DFT results

At the DFT (r2SCAN) level, AlGa3PAs3 (#38) (-0.75% equibiaxial strain in (001)) (remark: without LO-TO splitting) shows a maximum zone-center phonon frequency (no LO-TO splitting) of 386 1/cm. According to DFT-PBEsol, Ba2KSbO5 (#71) (constrained to the KBa2BiO5 lattice) (remark: without LO-TO splitting) has a maximum zone-center phonon frequency (no LO-TO splitting) of 567 1/cm. At the PET-OMat-S (machine-learned potential) level, Zr2Mo2C3 (R-3m) (remark: without LO-TO splitting) shows a maximum zone-center phonon frequency (no LO-TO splitting) of 642 1/cm. According to DFT-PBEsol, Zn3Al (R-3m) (remark: without LO-TO splitting) has a maximum zone-center phonon frequency (no LO-TO splitting) of 274 1/cm. At the DFT-PBEsol level, B2NP (#122) (uniaxially strained by +1% along [100]) (remark: without LO-TO splitting) shows a maximum zone-center phonon frequency (no LO-TO splitting) of 920 1/cm. According to DFT-PBEsol, In4GeS3 (#139) (uniaxially strained by +1% along [100]) (remark: without LO-TO splitting) has a maximum zone-center phonon frequency (no LO-TO splitting) of 213 1/cm. At the PET-OMat-S (machine-learned potential) level, Cu2AuIr (#160) (constrained to the NiAuCu2 lattice) (remark: without LO-TO splitting) shows a maximum zone-center phonon frequency (no LO-TO splitting) of 291 1/cm. According to PET-OMat-S (machine-learned potential), Ga5PAs2Sb2 (Imm2) (remark: without LO-TO splitting) has a maximum zone-center phonon frequency (no LO-TO splitting) of 314 1/cm. According to DFT-PBEsol, antiperovskite potassium auride oxide (remark: without LO-TO splitting) has a maximum zone-center phonon frequency (no LO-TO splitting) of 241 1/cm. According to DFT-PBEsol, PbMn (#198) (remark: without LO-TO splitting) has a maximum zone-center phonon frequency (no LO-TO splitting) of 172 1/cm. At the PET-MAD-S 1.6+D3(BJ) (machine-learned potential) level, CdSiF6 (R-3) (remark: without LO-TO splitting) shows a maximum zone-center phonon frequency (no LO-TO splitting) of 705 1/cm. At the rVV10 level, H2Sb2ZrO6 (#164) (remark: doubtful: it relaxed to a cell whose proportions differ from the given one's by over 8%; without LO-TO splitting) shows a maximum zone-center phonon frequency (no LO-TO splitting) of 1935 1/cm. According to DFT (r2SCAN), BeZn3S2Se2 (Pm) (remark: without LO-TO splitting) has a maximum zone-center phonon frequency (no LO-TO splitting) of 481 1/cm. At the hybrid DFT (HSE06) level, Al5GaAg (#123) (remark: without LO-TO splitting) shows a maximum zone-center phonon frequency (no LO-TO splitting) of 288 1/cm. According to DFT (r2SCAN), Pb2SSe (#122) (remark: without LO-TO splitting) has a maximum zone-center phonon frequency (no LO-TO splitting) of 189 1/cm. At the hybrid DFT (HSE06) level, monoclinic gallium(III) sulfide (uniaxially strained by -0.5% along [010]) (remark: without LO-TO splitting) shows a maximum zone-center phonon frequency (no LO-TO splitting) of 410 1/cm. In experiments on unstrained Ga2S3 (Cc), the highest zone-centre phonon is 407 cm⁻¹ (powder, Raman scattering). At the MACE-MPA-0 (machine-learned potential) level, C54 titanium disilicide (under uniaxial strain of +2.4% in the [100] direction, other dimensions fixed) (remark: without LO-TO splitting) shows a maximum zone-center phonon frequency (no LO-TO splitting) of 347 1/cm. At the DFT (r2SCAN) level, InAsS3Se (#1) (remark: without LO-TO splitting) shows a maximum zone-center phonon frequency (no LO-TO splitting) of 402 1/cm. According to DFT (r2SCAN), Ba2Sb2Se5 (#14) (remark: without LO-TO splitting) has a maximum zone-center phonon frequency (no LO-TO splitting) of 235 1/cm. At the HISS level, A15 trimolybdenum silicide (remark: without LO-TO splitting) shows a maximum zone-center phonon frequency (no LO-TO splitting) of 358 1/cm. At the DFT (r2SCAN) level, InTl2CsCl6 (#146) (remark: without LO-TO splitting) shows a maximum zone-center phonon frequency (no LO-TO splitting) of 265 1/cm. At the HSE06+D3 level, 1T-tin diselenide ([11-20]–[1-100] shear strain: +3%) (remark: without LO-TO splitting) shows a maximum zone-center phonon frequency (no LO-TO splitting) of 260 1/cm. At the PET-OMat-S (machine-learned potential) level, SnMg4S4Te (#160) (constrained to the Cd4SnS4Te lattice) (remark: without LO-TO splitting) shows a maximum zone-center phonon frequency (no LO-TO splitting) of 305 1/cm. At the DFT (r2SCAN) level, PdAu3 (I4/mmm) (remark: without LO-TO splitting) shows a maximum zone-center phonon frequency (no LO-TO splitting) of 165 1/cm. According to DFT (r2SCAN), CsPSSe2 (Immm) (+1.6% uniaxial strain along [100], other dimensions held) (remark: without LO-TO splitting) has a maximum zone-center phonon frequency (no LO-TO splitting) of 517 1/cm. According to DFT (r2SCAN), Ca2Ta2O7 (Fd-3m) (-1.5% uniaxial strain along [111]) (remark: without LO-TO splitting) has a maximum zone-center phonon frequency (no LO-TO splitting) of 934 1/cm. According to DFT-PBEsol, PtF3 (R-3c) (remark: without LO-TO splitting) has a maximum zone-center phonon frequency (no LO-TO splitting) of 513 1/cm. At the hybrid DFT (HSE06) level, epsilon-tantalum nitride (#189) (remark: without LO-TO splitting) shows a maximum zone-center phonon frequency (no LO-TO splitting) of 713 1/cm. According to r2SCAN+SOC, YB (#63) (remark: without LO-TO splitting) has a maximum zone-center phonon frequency (no LO-TO splitting) of 951 1/cm. At the DFT-PBEsol level, LaPtP (P-6m2) (remark: without LO-TO splitting) shows a maximum zone-center phonon frequency (no LO-TO splitting) of 272 1/cm. At the DFT (r2SCAN) level, AuAgNi8 (#10) (remark: without LO-TO splitting) shows a maximum zone-center phonon frequency (no LO-TO splitting) of 298 1/cm. At the DFT (r2SCAN) level, Ba5OSe4 (Immm) (remark: without LO-TO splitting) shows a maximum zone-center phonon frequency (no LO-TO splitting) of 230 1/cm.